Formula & Symmetry & System & Functional & Remark & Result & experiment \\
\hline
Ta$_2$Mn$_4$GeSi & P4/mmm & - & PET-OMat-S (machine-learned potential) & - & atomic volume 13.2 Å3/atom & - \\
Cu$_3$SbSe$_4$ & I$\bar{4}$2m & +2% axial strain in the [001] direction & r2SCAN meta-GGA & - & cell length a 5.621 Å; lattice parameter c 11.52 Å; mass per unit volume 5.733 g/cm³; avg. NN distance r$_{NN}$ 2.430 Å; minimum distance from Se to its nearest neighbors 2.403 Å; distance from Se to its farthest first-shell neighbor 2.613 Å & unstrained Cu3SbSe4 (I-42m): a = 5.649, c = 11.247 Å (polycrystal, 98.1% dense, X-ray diffraction), density = 6 g/cm³ (298 K, pycnometric) \\
ZrTiSi & P4/nmm & - & r2SCAN meta-GGA & - & heat of formation -0.46 eV atom⁻¹ & - \\
HgZn4S3Se2 & I-4m2 & - & Stillinger-Weber (force field) & - & Voigt–Reuss–Hill shear modulus 24.00 GPa; Young's modulus (Voigt–Reuss–Hill average) 64.88 GPa; elastic constant C$_{11}$ 104.9 GPa; elastic constant C$_{12}$ 51.35 GPa; elastic constant C$_{13}$ 60.60 GPa; elastic constant C$_{33}$ 101.9 GPa & - \\
NaCaTlGe & F-43m & on the lattice of NaCaTlSn & r2SCAN meta-GGA & - & avg. NN distance r$_{NN}$ 3.301 Å; Ge-site bond length averaged over the 8 nearest neighbours 3.301 Å & - \\
RbCrSe$_2$ & R$\bar{3}$m & ↑↑↓↓ & DFT-LDA & - & maximum spin magnetic moment on a single atom 2.742 μ_B; energy relative to the ferromagnetically initialized state 49.37 meV per Cr atom & - \\
BiTaO$_4$ (bismuth orthotantalate) & Cmcm & - & HSE06 hybrid DFT & - & threshold energy for strong absorption (10 per micrometer) 5.056 eV; reflectance (589 nm) 12.11 %; real refractive index (589 nm) 2.067; extinction coefficient k at 589 nm 0.000; real refractive index (193 nm) 2.577; extinction coefficient k at 193 nm 0.831 & - \\
Y2OsPt3Si4 & P-4m2 & - & DFT (PBEsol) & - & mean density of states in a window of roughly ±0.2 eV centred on E$_F$ 0.323 states/eV per atom & - \\
Nb$_3$VSe$_{10}$ & Pm & biaxial ε$_∥$ = +2%, (001) plane & HSE03 & - & computed band gap 0.32 eV & - \\
Nb$_3$Mo$_2$Ru & Cmmm & biaxial ε$_∥$ = -1.5%, (001) plane & r2SCAN meta-GGA & - & distance from Ru to its farthest first-shell neighbor 2.768 Å; (001) out-of-plane strain 1.020 % & - \\
CsCl-type strontium monoxide & - & - & r2SCANh & - & computed band gap 4.08 eV & SrO (Fm-3m): band gap = 5.8 eV \\
C$_{16}$H$_{10}$CdN$_4$O$_2$ & P$\bar{1}$ & - & rVV10 & - & mass per unit volume 2.002 g/cm³; avg. NN distance r$_{NN}$ 1.215 Å; cell length a 3.840 Å; b 8.601 Å; lattice parameter c 10.62 Å; Cd-site bond length averaged over the 2 nearest neighbours 2.263 Å & - \\
Cr3Ni5 & Cmmm & - & PET-OMat-S (machine-learned potential) & without LO-TO splitting & top zone-centre optical mode 282 cm⁻¹ & - \\
Cd$_2$Hf$_3$O$_8$ & C2/m & - & HSE06 hybrid DFT & doubtful: it includes the strain energy of another functional's geometry & heat of formation -2.86 eV atom⁻¹ & - \\
wolframite-type indium orthovanadate & - & biaxial ε$_∥$ = +1%, (100) plane & DFT (PBEsol) & - & atomic volume 11.1 Å3/atom & unstrained InVO4 (Cmcm): volume = 13.53 Å³/atom (diffraction) \\
Ru$_2$VO$_6$ & Cmmm & - & DFT (PBEsol) & - & softest optical mode frequency at q = 0 (negative if unstable) 45.42 cm⁻¹ & - \\